{"compound": "SnZr3O8", "space_group": "I-42m", "method": "DFT (LDA)", "volume [Å³/atom]": 11.0}
{"compound": "Ag3KTe2", "space_group": "C2/m", "method": "DFT-PBEsol", "volume [Å³/atom]": 26.6, "experimental value": "volume 27.66 Å³/atom (diffraction)"}